How well do first-principles methods describe Pb2(BO3)F (P63/m)?

Volume: calculated: r2SCAN 16.08 Å³/atom | lab: 15.75 Å³/atom (296 K, diffraction)